Compound	Space group	System	Functional	Remark	Result	experiment
Mg$_{2}$HgO$_{3}$	P2/m	-	MACE-MPA-0 (machine-learned potential)	-	formation enthalpy -1.8 eV per atom	-
CdIrNiGa	F-43m	-	r2SCAN-L	-	average DOS within approximately ±0.2 eV of the Fermi level 0.519 states/eV per atom; average Fermi velocity 4.860 10⁵ m/s	-
CrMnPt6	P4/mmm	-	PBEsol+SOC	-	net magnetic moment μ 0.8 Bohr magnetons per atom	-
Mg$_{3}$Cd$_{2}$ZnTe$_{6}$	P3m1	-	HSE06 hybrid DFT	-	CBM effective mass 0.15 mₑ	-
ScGaNb$_{2}$O$_{8}$	P$\bar{1}$	biaxially strained by +1.5% in the (010) plane	r2SCAN0	-	theoretical E$_{g}$^dir 5.922 eV	-
ZnAl2SnN4	Pm	-	r2SCAN meta-GGA	-	⟨d$_{NN}$⟩ (Al site, 4-fold coordination) 1.929 Å	-
ZrP$_{2}$O$_{6}$F$_{2}$	P$\bar{3}$m1	-	r2SCAN+D3(BJ)	doubtful	c lattice constant 5.699 Å	-
Ca$_{4}$AsS$_{2}$Cl	I4/mmm	-	DFT (PBEsol)	-	direction-averaged hole mass m$_{h}$ (harmonic mean) 0.478 mₑ; VRH shear modulus G 34.64 GPa; aggregate Young's modulus Y (VRH) 84.80 GPa; second-order elastic constant C$_{11}$ 124.1 GPa; second-order elastic constant C$_{12}$ 19.55 GPa	-
PbHgTe$_{2}$	Amm2	under 4 GPa	HSE06 hybrid DFT	-	theoretical band gap 0.0 eV	-
ZnN	F$\bar{4}$3m	-	rSCAN	-	average DOS within approximately ±0.2 eV of the Fermi level 0.746 states/eV per atom; average Fermi velocity 4.691 10⁵ m/s	-
Ti$_{3}$VMoN$_{5}$	R3m	-	AM05	-	average DOS within approximately ±0.2 eV of the Fermi level 0.518 states/eV per atom	-
PbCd$_{3}$S$_{4}$	Pm	-	TM	doubtful: it relaxed to a cell whose proportions differ from the given one's by over 8%	direction-averaged hole mass m$_{h}$ (harmonic mean) 1.331 mₑ	-
MnPt$_{2}$Ni$_{3}$	Pmmm	-	PET-OMat-S (machine-learned potential)	-	K$_{0}$ 176 GPa	-
MoPd$_{2}$Cu	I4/mmm	-	EAM (force field)	-	atomic volume 15 Å^3/atom	-
Sc2PtGa	P4/mmm	on the lattice of Sc2CoGa	MACE-MPA-0 (machine-learned potential)	-	K$_{0}$ 148 GPa	-
GaBPAs	Pmm2	-	HSE06 hybrid DFT	-	atomic volume 17 Å^3/atom	-
InGa$_{3}$BP$_{5}$	R3m	biaxially strained by -2.25% in the (11$\bar{2}$0) plane	GFN1-xTB (tight binding)	-	atomic volume 20 Å^3/atom	-
La2Sn2O7	Fd-3m	-1.5% uniaxial strain along [110]	DFT (PBEsol)	-	energy relative to the unstrained structure 2.264 meV/atom; axial stress under uniaxial loading (tensile positive) -3.315 GPa	-
AuAg$_{2}$In$_{4}$	C2/m	-	PET-OMAD-S (machine-learned potential)	-	VRH shear modulus G 15.97 GPa; aggregate Young's modulus Y (VRH) 44.46 GPa; ν$_{VRH}$ 0.392; polycrystalline longitudinal sound velocity 3.079 km/s; polycrystalline shear wave velocity 1.298 km/s; θ$_{D}$ from the mean sound velocity 156.4 K	-
V$_{2}$Pd$_{3}$	I4/mmm	under uniaxial strain of -3% in the [110] direction	DFT (PBEsol)	-	average DOS within approximately ±0.2 eV of the Fermi level 0.979 states/eV per atom; energy relative to the unstrained structure 5.224 meV/atom; axial stress under uniaxial loading (tensile positive) -3.733 GPa	-
chalcopyrite AgAlSe$_{2}$	I$\bar{4}$2d	biaxially strained by -1% in the (001) plane	SevenNet-l3i5 (machine-learned potential)	-	atomic volume 25 Å^3/atom	unstrained AgAlSe2 (I-42d): volume = 23.83 Å³/atom (diffraction)
TiBrI$_{2}$	Ama2	under uniaxial strain of +3% in the [010] direction	r2SCAN meta-GGA	-	net magnetic moment μ 0.1 Bohr magnetons per atom	-
MoWCoNi$_{2}$Si$_{4}$	C2	under 12 GPa	HSE06 hybrid DFT	-	average DOS within approximately ±0.4 eV of the Fermi level 0.276 states/eV per atom	-
Al$_{2}$B$_{2}$P$_{3}$Sb	R3m	-	DFT (PBEsol)	-	formation enthalpy -0.1 eV per atom	-